Within bond-order (force field), hexagonal ZnTe (space group P63mc) (at 1.5 GPa) is found to have a volume of 27 Å³/atom. In the lab, ZnTe (P63mc) at ambient pressure shows a volume of 27.59 Å³/atom (diffraction).
rock-salt SrTe (at 4 GPa) was studied in DFT (PBEsol), where its volume equals 33 Å³/atom.